Simulation summary

Formula; Space group; Case; Functional; Remark; Electron affinity (EA) [eV]; experiment
ordered In0.5Al0.5N; I-42d; (110) facet, 8.3 Å thick film; DFT-LDA; -; 4.7; -
3R-MoSSe; R3m; nanosheet, 4-layer-thick film; PBE+D3(BJ); doubtful; 5.7; -
WS2; -; neutral W vacancy in a sheet, 36-atom cell; GGA-PBEsol; -; 5.4; -
LaYGeI2; R3m; sheet, 2 layers; r2SCAN+rVV10; doubtful; 4.7; -
ordered GaP0.5Sb0.5; R3m; (11-20) facet, 8.1 Å thick film; DFT-LDA; -; 4.3; -
cristobalite-type GeO2; P41212; (001) facet, 14.4 Å thick film; HSE06@PBE; -; 5.3; -
tetragonal γ-LiAlO2; -; (001) facet, 7.8 Å thick film; HSE06@PBE; -; 2.2; -
wurtzite ZnTe; -; (10-10) facet, 7.4 Å thick film; HSE06@PBE; -; 3.0; ZnTe (F-43m): electron affinity 3.53 eV
CdO; -; (110) thin film, thickness ~14 Å, Mg replacing the outermost Cd atoms; DFT-LDA; -; 5.0; -
PbCdSSe; R3m; (11-20) surface, 6.1 Å film; optB86b-vdW; -; 3.3; -
Cd2AsCl; P3m1; (11-20) facet, 8.9 Å thick film; WC; -; 4.5; -
ZrSiO4; I-4m2; (100) surface, 5.6 Å film; HSE06@PBE; -; 2.1; -
rutile TiO2; P42/mnm; (101) surface, 7.5 Å film; HSE; -; 4.1; TiO2 (rutile, P42/mnm): electron affinity 3.9 eV (approximate)
Sb2SeTe2; R-3m; nanosheet, 2-layer-thick film; PBE+D3(BJ); -; 4.7; -
orthorhombic tridymite (SiO2); C2221; (110) facet, 4.4 Å thick film; PBE+D3; -; 2.8; SiO2 (phase not stated): electron affinity 0.9 eV
gamma-GaSe; R3m; sheet, 4 layers; rev-vdW-DF2; doubtful; 4.5; GaSe (phase not stated): electron affinity 3.35 eV
Ag2S; Cmcm; (010) facet, 11.1 Å thick film; GGA-PBE; -; 4.1; Ag2S (P21/c): electron affinity 3.66 eV
1T-HfS2; -; nanosheet, 1L; HSE06@PBE; -; 4.8; -
beta-NaFeO2-type ZnGeN2; -; (100) facet, 13.8 Å thick film; HSE06@PBE; -; 4.2; -
ScLuO3; -; (001) thin film, film thickness ~12 Å, plane indexed on the ordered lattice; PW91; -; 2.1; -
Cd3HgSeTe3; R3m; (11-20) surface, 9.1 Å film; GGA-PBEsol; -; 4.1; -
InN; F-43m; (110) facet, 5.4 Å thick film; DFT-LDA; -; 5.0; InN (P63mc): electron affinity 5.8 eV (approximate value)
B8 MgTe; -; (10-10) facet, 18.3 Å thick film; DFT-LDA; -; 4.7; -
ZrSnS4; P2/m; sheet, 1 layer; HSE; -; 6.1; -